Calculated properties

Within hybrid DFT (HSE06), MgGa2SiN4 (space group I-42m) (at 3 GPa) is found to have a calculated band gap of 4.32 eV. Zn3CdSSe2Te (space group P1) (+0.8% uniaxial strain along [001]) was studied in r2SCAN0, where its calculated band gap equals 2.90 eV. Within HSE12, YNi4In (space group F-43m) is found to have a calculated band gap of 0.00 eV. Within DFT (r2SCAN), CdAgNaSiTe4 (space group I-4) is found to have a calculated band gap of 1.53 eV. AlBi3Se6 (space group R3m) was studied in r2SCAN+D4, where its calculated band gap equals 0.84 eV. HfCuCd (space group P4/nmm) was studied in AM05, where its calculated band gap equals 0.00 eV. CuGaSTe (space group I212121) was studied in hybrid DFT (HSE06), where its calculated band gap equals 1.38 eV. ZnLa2Ge (space group Fm-3m) was studied in AM05, where its calculated band gap equals 0.00 eV. Within DFT (PBEsol), AuIn3O6 (space group P-1) is found to have a calculated band gap of 1.05 eV. Within DFT (r2SCAN), AlCdSbO (space group Cm) is found to have a calculated band gap of 0.00 eV. Within HISS, SiGeO4 (space group I-4) is found to have a calculated band gap of 7.92 eV. BiIn2SbS6 (space group Pmn21) was studied in DFT (PBEsol), where its calculated band gap equals 1.30 eV. SnZnBa (space group C2/m) was studied in HISS, where its calculated band gap equals 0.00 eV. CdNSe2S (space group P-1) was studied in vdW-DF-cx, where its calculated band gap equals 0.00 eV. Within DFT (r2SCAN), SnHg2Pb4Te7 (space group R3m) is found to have a calculated band gap of 0.00 eV. In the lab, Al0.75Ga0.25N (alloy, wurtzite, P63mc) shows a band gap of 5.25 eV (film, 300 K, deep-UV photoluminescence). Within DD-RSH-CAM, GaAl3N4 (space group P-43m) is found to have a calculated band gap of 5.40 eV. Al2PSb (space group Cm) was studied in GW (G0W0 from HSE06), where its calculated band gap equals 1.71 eV. Within r2SCAN+D3(BJ)-ATM, antiferroelectric KCN is found to have a calculated band gap of 5.63 eV. Within DD-r2SCANH, Ta2BiInO8 (space group P-1) is found to have a calculated band gap of 5.04 eV. CaMgGe2P4 (space group I-4) was studied in DFT (PBEsol), where its calculated band gap equals 0.58 eV. Within hybrid DFT (HSE06), CuWTi (space group P4/nmm) (under biaxial strain of +2.4% in the (110) plane) is found to have a calculated band gap of 0.00 eV. Within evGW@r2SCAN, In2CuLiTeSe3 (space group Cm) is found to have a calculated band gap of 0.95 eV. Al3GaN2As2 (space group P3m1) (at the lattice parameters of GaAl3N2P2) was studied in DFT (PBEsol), where its calculated band gap equals 0.00 eV. Within DFT (r2SCAN), Zn4YMg3 (space group P4/mmm) is found to have a calculated band gap of 0.00 eV.